DFT-r2SCAN run on AcPt₂In₄ (space group Pnma) finished: rigidity modulus = 34 GPa, E-modulus = 90 GPa
DFT-r2SCAN run on TaZnAl (space group Amm2) finished: bulk modulus B = 168 GPa
phonons at Γ and the response to a field (r2SCAN+rVV10) run on Y3GaS6 (space group Cmc21) finished: static dielectric constant used in AMSET = 12.5, effective polar phonon energy = 39 meV
DFT-HSE06 run on Bi₂CdO₄ (space group I4₁/amd) finished: magnetization M = 0.00 μB/atom
DFT-r2SCAN run on Mn₄Ta₂O₉ (space group P3̄c1) finished: crystallographic density D_x = 6.93 g/cm³, formation energy with respect to competing phases = -9 meV/atom, cohesion energy = 6.14 eV/atom [lab value: density 6.81 g/cm³ (hexagonal, Mn4Nb2O9 type, X-ray density)]
DFT-r2SCAN run on Bi2CoO6 (space group P321) finished: volume per atom = 12.4 Å³ per atom
DFT-r2SCAN run on Cu3PS4 (space group Pmn21) finished: bulk modulus B = 88 GPa
r2SCAN, with independent particles run on Y₂Ir₂O₇ (space group Fd3̄m) finished: optical constant k of the film at 193 nm = 1.04, refractive index n of the film at 193 nm = 2.42, film thickness required to reach an optical density of 3 at 193 nm = 99 nm
AMSET without the carriers' screening of phonons (r2SCAN's bands fitted to HSE06's, with spin-orbit coupling) run on Ba₂In₂O₅ (space group Ima2) finished: hole mobility at 900 K (AMSET) = 3 cm2/V·s, peak thermoelectric power factor (PF) for holes calculated with AMSET at 900 K = 2.2 μW/(cm K²), AMSET-predicted Seebeck coefficient α at n_h = 10¹⁹ cm⁻³ and T = 900 K = 403 μV K⁻¹, ZT_max (p-type, T = 900 K, κ_ph assumed) = 0.18, hole drift mobility along the second-best axis at T = 900 K from AMSET = 4 cm2/V·s, 1/τ_POP (holes, pure crystal, 900 K) = 713.0 per ps
DFT-r2SCAN run on Y₂Pt₃Ge₅ (space group Cmc2₁) finished: volume per atom = 18.3 Å³ per atom
DFT-r2SCAN run on LiOH (space group P4/nmm) finished: magnetization M = 0.00 μB/atom
r2SCAN with independent particles and HSE06's gap run on CaHg(CO₃)₂ (space group R3̄) finished: Abbe number = 35.2, variation of the optical absorption onset with polarisation = 0.14 eV, high-frequency dielectric constant ε_∞ in the independent-particle approximation = 3.14, photovoltaic efficiency limit for an absorber thickness of 500 nm = 0.0 %, optical absorption coefficient α at 589 nm = 0.00 per μm
r2SCAN+rVV10 run on C15 TaV2 (space group Fd-3m) finished: volume per atom = 14.8 Å³ per atom [lab value: volume 15.29 Å³/atom (diffraction)]
r2SCAN+rVV10 run on MgMo₃S₄ (space group P1̄) finished: volume per atom = 17.5 Å³ per atom
DFT-r2SCAN run on CaFeO₂ (102) (space group P4̄2₁m) finished: surface formation energy = 1.04 J/m²
DFT-r2SCAN run on Ba₃Y₄O₉ (space group R32) finished: formation energy per atom = -3.46 eV/atom
DFT-r2SCAN run on RhZn₄ (231) (space group I4/m) finished: vacuum work function = 4.46 eV
DD-r2SCANH with spin-orbit coupling run on Sr2ZnSi2O7 (space group P-421m) finished: DD-r2SCANH minimum direct gap minus fundamental gap = 0.43 eV
DD-r2SCANH with spin-orbit coupling run on Rb₂MgGeTe₄ (space group I4̄2m) finished: DD-r2SCANH minimum direct gap minus fundamental gap = 0.37 eV
anisotropic Eliashberg theory in r2SCAN run on YHf₂N₃ (space group P3̄m1) finished: Tc within anisotropic Migdal-Eliashberg theory at the r2SCAN level = 4.6 K
r2SCAN with the gap of HSE06, with independent particles run on BaCuO₂ (space group Cmcm) finished: optical constant k of the film at 248 nm = 0.53, refractive index n of the film at 248 nm = 1.57
DFT-r2SCAN run on Li₂Ta₃N₅ (space group C2/m) finished: magnetization M = 0.00 μB/atom
DFT-r2SCAN run on Nb3B2 (space group P4/mbm) finished: magnetization M = 0.00 μB/atom
DFT-r2SCAN run on Gd₇Pt₂Te₂ (space group Imm2) finished: calculated electronic band gap = 0.00 eV